First-principles data

Formula  Space group  System  Functional  Remark  Result  experiment
In4CaBi2  #12  in the Li4CaBi2 lattice  DFT-HSE06  -  calculated band-gap energy 0.00 eV  -
Sn3SeTe2  #164  +0.5% axial strain in the [0001] direction  LAK  -  strain energy Es 0.117 meV/atom; uniaxial tensile stress (negative in compression) 0.235 GPa  -
Mo2WN  #194  -  mBEEF  -  density of states within about 0.2 eV of the Fermi energy 0.687 states/eV per atom  -
Au2AlFeO4  #166  -  DFT-PBEsol  doubtful  bulk modulus K 202 GPa  -
Cr2AlInSe6  #8  without spin polarization  r²SCAN+rVV10  -  atomic volume 20.9 Å^3/atom  -
La2Rh3Al  #166  -  DFT-HSE06  without LO-TO splitting  highest optical phonon frequency at Γ 324 cm-1  -
UO2Br  #63  -  B3PW91  -  largest on-site spin moment 1.068 μB  -
CsCoCl3  P63/mmc  +0.75% biaxial strain in the (0001) plane  DFT (LDA)  -  calculated band-gap energy 0.00 eV  -
A15 V3Sn  #223  -2.4% axial strain in the [111] direction  DFT (LDA)  -  density of states within about 0.2 eV of the Fermi energy 1.554 states/eV per atom  -
GaAlNSb  #156  -  DFT (LDA)  -  enthalpy of formation -0.05 eV atom⁻¹  -
Ir2Co8NiPt  #5  -  DFT-PBEsol  -  lattice parameter a 8.392 Å; unit cell dimension b 7.623 Å; lattice parameter c 4.401 Å; ρ 13.30 g cm⁻³; ⟨dNN⟩ 2.477 Å; conventional-cell β 100.1 °  -
thiospinel NiCo2S4  -  (001) in-plane biaxial strain of -3%  DFT-PBEsol  -  atomic volume 13.4 Å^3/atom  -
Fe2TeSeS2  Pm  +3% biaxial strain in the (100) plane, other dimensions held  DFT-r2SCAN  -  ⟨dNN⟩ 2.357 Å; shortest center-to-vertex distance in the Se coordination polyhedron 2.417 Å; longest Se bond length in the first coordination shell 2.607 Å  -
PtAuS2  #10  -  DFT (LDA)  -  atomic volume 18.6 Å^3/atom  -
H2ZnF4  #12  -  PBEsol+D3  doubtful: it includes the strain energy of another functional's geometry  enthalpy of formation -1.86 eV atom⁻¹  -
Nb4P5  #87  (001) in-plane biaxial strain of -1%  DFT-PBEsol  -  atomic volume 16.2 Å^3/atom  -
TiTa2Ge6  C222  -  DFT-PBEsol  -  density of states within about 0.2 eV of the Fermi energy 0.274 states/eV per atom  -
Be2Zn3S5  #160  in the Be2Zn3Se5 lattice  DFT-PBEsol  -  hole effective mass (harmonic mean over directions) 0.469 m_e  -
anti-CdCl2-type Cs2O  -  +3% biaxial (0001) strain at constant perpendicular cell length  DFT (LDA)  -  strain energy Es 6.790 meV/atom; half-trace of the in-plane stress tensor (compression negative) 1.087 GPa  -
Zr3NbIn2C2  P3m1  -  DFT-r2SCAN  -  single-crystal elastic constant C33 235.0 GPa; single-crystal elastic constant C44 89.73 GPa; isotropic Poisson ratio (VRH) 0.233; polycrystalline P-wave velocity 5.833 km s⁻¹; transverse wave speed cT in a polycrystalline solid 3.444 km s⁻¹; θD from elastic constants 435.9 K  -
Y2Zn17  #166  (0001) in-plane biaxial strain of +1.2%  BEEF-vdW  -  atomic volume 16.7 Å^3/atom  unstrained Y2Zn17 (R-3m): volume = 16.07 Å³/atom (diffraction)
Al3S2  #166  -  DFT-PBEsol  -  calculated band-gap energy 0.00 eV  -
CuAgGeS3  #8  (001) in-plane biaxial strain of -1.5%  DFT-HSE06  -  calculated band-gap energy 0.75 eV  -
TaNbAl6  #123  -  DFT-HSE06  -  calculated band-gap energy 0.00 eV  -